Calculated properties

According to HSE06@PBE, zinc-blende GaP(110) surface (11.7 Å film) has a CBM depth below vacuum of 3.90 eV. As measured, the (110) surface of GaP (F-43m) has an electron affinity of 3.74 eV ((110) face, photoemission ionisation energy less the band gap).

According to PBEsol, B2SbP (P-4m2) has a volume of 14.5 Å³ per atom.

At the PBE level, a freestanding sheet of FeSe (remark: doubtful) shows a WF of 4.35 eV.

According to LDA, Ca2Sn2SiGeO10 (C2) has a volume of 12.1 Å³ per atom.

According to LAK, Sb2SSeTe (R3m) has a computed bandgap of 0.54 eV.

According to PBEsol, a Cr atom occupying a Fe lattice site in full-Heusler Co2FeAl (1 in 8) has a near-Fermi-level density of states (DOS, window half-width ≈ 0.4 eV) of 0.514 states/eV per atom, a net spin magnetic moment per cell of 37.68 μB and a highest spin magnetic moment among all atomic sites of 2.704 μB.

At the PBEsol level, KCu3S2 (C2/m) shows a computed lowest direct band-gap energy E_dir of 0.510 eV. When it is measured, the band gap is 1.46 eV (powder, UV-vis absorption).

According to AM05, Sn substituting for Sb in hexagonal Rb3Sb (P63/mmc) (1 in 6) (remark: doubtful: it includes the strain energy of another functional's geometry) has a substitutional energy of 1.63 eV.

At the PBEsol level, ordered W0.5Mo0.5(001) surface (Imma) (4.4 Å film) shows a γ_surf of 3.19 J m⁻².

At the MACE-MPA-0 (machine-learned potential) level, BaSrZnTeO6 (F-43m) shows an elastic Debye temperature θD of 397.2 K.

At the SevenNet-l3i5 (machine-learned potential) level, a neutral O vacancy (site 2 of 4) in LuScTa2O8 (C2) (24-atom cell, from the pure elements) shows an energy of formation of 6.25 eV.

According to PBE, Ti5VO10 (Amm2) (remark: doubtful: it includes the strain energy of another functional's geometry) has a ΔEf of -2.84 eV per atom.

According to rev-vdW-DF2, a freestanding sheet of GeSiO3 (R-3) (2 layers) has an electron band mass of 1.03 m_0.

According to r2SCAN, neutral C in an interstitial position in BaAl2 (Fd-3m) (24-atom cell) has a maximum change in position of a host atom of 0.286 Å.

At the PBE level, Ta substituting for Te in CsLiTeO4 (I-4) (1 in 4) shows a lattice parameter along the a axis of 6.054 Å, a c-axis lattice parameter of 8.252 Å, an average nearest-neighbor distance at the 4-coordinate dopant site of 1.867 Å and a relative variation of the volume per atom of 1.182 %.

According to SCAN, In substituting for Pb in galena (PbS) (Fm-3m) (25% In) has a computed HOMO-LUMO gap of 0.000 eV.

According to LDA, CsCl-type PdCu(110) surface (6.3 Å film) (remark: doubtful: it includes the strain energy of another functional's geometry) has a γ_surf of 1.95 J m⁻².

According to PET-OMAD-S+D3(BJ) (machine-learned potential), ordered W0.5Mo0.5Te0.75S0.25Se (Pm) has a volume of 20.0 Å³ per atom.

At the LDA level, the (10-10) surface of GaSn (P63/mmc) (7.6 Å film) shows a near-Fermi-level density of states (DOS, window half-width ≈ 0.2 eV) of 0.557 states/eV per atom.

At the PET-OMat-S (machine-learned potential) level, TaNbMo3 (R3m) (remark: without LO-TO splitting) shows a maximum zone-center phonon frequency (no LO-TO splitting) of 238 cm⁻¹.

According to LDA, thortveitite-type Sc2Si2O7(110) surface (15.2 Å film) has a CBM depth below vacuum of 3.58 eV.

According to PBEsol, ordered Ga1.5Al1.5N2P (Cm) has a lattice parameter along the a axis of 12.57 Å, a b of 3.362 Å, a c-axis lattice parameter of 8.010 Å and an angle between the a and c axes of the conventional cell of 106.1 °.

According to LDA, a sheet of SnO (Pmn21) (4 layers) has a CBM depth below vacuum of 3.76 eV. Experiment gives SnO (P4/nmm) an electron affinity of 3.8 eV (printed film about 4 nm thick, UPS).

According to r²SCAN+rVV10, the (001) surface of HfTa2C3 (Immm) (19.2 Å film) (remark: doubtful: it includes the strain energy of another functional's geometry) has a γ_surf of 4.15 J m⁻².